First-principles data

Task: estimate the TM result for tetragonal LaMoN₂ (P4/mmm).
Answer: atomic volume 14.2 Å3/atom

Q: What does PBEsol give for C49 HfSi₂ (Cmcm)?
A: The atomic volume is 15.9 Å3/atom.
In experiments on it, the volume is 16.23 Å³/atom (diffraction).